First-principles data

Na2Zn3(SeO3)4 (space group C2/c, No. 15) was studied in HSE06, where its formation energy per atom equals -1.2 eV atom⁻¹. A15 Nb3Pb was studied in r²SCAN, corrected for spin-orbit coupling, where its formation energy per atom equals 0.0 eV atom⁻¹. When it is measured, the formation enthalpy is -41.6 kJ/mol (high-temperature direct synthesis calorimetry). Within OFR2, TiS3 (space group P2_1/m, No. 11) is found to have a formation energy per atom of -1.1 eV atom⁻¹. Within BEEF-vdW, PbBrF (space group P4/nmm) is found to have a formation energy per atom of -1.8 eV atom⁻¹. phenacite (Be2SiO4) was studied in revTPSS, where its formation energy per atom equals -2.8 eV atom⁻¹. In experiments on it, the formation enthalpy is -2145.6 kJ/mol (phenakite, 298.15 K). CsIO3 (space group R3m, No. 160) was studied in optB86b-vdW, where its formation energy per atom equals -1.1 eV atom⁻¹. Experimentally, CsIO3 (phase not stated) has a formation enthalpy of -526.3 kJ/mol (298 K). orthorhombic SiP (space group Cmc21) was studied in BEEF-vdW, with its ensemble's spread, where its formation energy per atom equals -0.2 eV atom⁻¹. Experiment gives it a formation enthalpy of -62 kJ/mol (298 K, relative to white phosphorus). MgFe2O4 (space group Imma) was studied in BLYP, where its formation energy per atom equals -1.9 eV atom⁻¹. Experimentally, MgFe2O4 (magnesioferrite, inverse spinel, Fd-3m) has a formation enthalpy of -1427 kJ/mol (298 K). frankdicksonite (BaF2) was studied in optB86b-vdW, where its formation energy per atom equals -4.0 eV atom⁻¹. In experiments on it, the formation enthalpy is -1204 kJ/mol (298 K). Within PBE, LaAl (space group Cmcm, No. 63) is found to have a formation energy per atom of -0.4 eV atom⁻¹. L21 Cu2MnAl was studied in r²SCANh, where its formation energy per atom equals -0.2 eV atom⁻¹. Cs4Ge(P2Se6)2 (space group Pca2_1, No. 29) was studied in vdW-DF3-opt2, where its formation energy per atom equals -0.6 eV atom⁻¹. Within BEEF-vdW, with its ensemble's spread, rock salt BaO (space group Fm-3m, No. 225) is found to have a formation energy per atom of -2.6 eV atom⁻¹. Experimentally, it has a formation enthalpy of -548 kJ/mol, or -2.84 eV/atom (quoted experimental value). Cu3PS4 (space group Pmn2_1, No. 31) was studied in r²SCANh, where its formation energy per atom equals -0.4 eV atom⁻¹. Within SCAN, Mn3O4 (space group I41/amd) is found to have a formation energy per atom of -2.1 eV atom⁻¹. As measured, it has a formation enthalpy of -1387.8 kJ/mol, or -2.0548 eV/atom (298 K). BaCuSF (space group P4/nmm, No. 129) was studied in HSE06, where its formation energy per atom equals -2.2 eV atom⁻¹. Within r2SCAN, α-NaFeO2-type KBiSe2 is found to have a formation energy per atom of -0.9 eV atom⁻¹. Within vdW-DF-cx, CsCl-type TlBr (space group Pm-3m) is found to have a formation energy per atom of -0.8 eV atom⁻¹. As measured, it has a formation enthalpy of -173.2 kJ/mol (298.15 K). Within SCAN, CeSi (space group Pnma) is found to have a formation energy per atom of -0.7 eV atom⁻¹. Within PBE0, Ag3VO4 (space group C2/c, No. 15) is found to have a formation energy per atom of -1.2 eV atom⁻¹. α-Pt2Si was studied in r²SCAN+rVV10, where its formation energy per atom equals -0.8 eV atom⁻¹. In experiments on it, the formation enthalpy is -213.4 kJ/mol. Mg2Cu (space group Fddd, No. 70) was studied in PBE, where its formation energy per atom equals -0.1 eV atom⁻¹. When it is measured, the formation enthalpy is -26.4 kJ/mol, or -0.09121 eV/atom (powder, solution calorimetry in liquid tin). Within r²SCAN+rVV10, K2Hg(CN)4 (space group Fd-3m) is found to have a formation energy per atom of 0.0 eV atom⁻¹. When it is measured, the formation enthalpy is -32.2 kJ/mol. Na2IrO3 (space group C2/m) was studied in BEEF-vdW, where its formation energy per atom equals -1.2 eV atom⁻¹.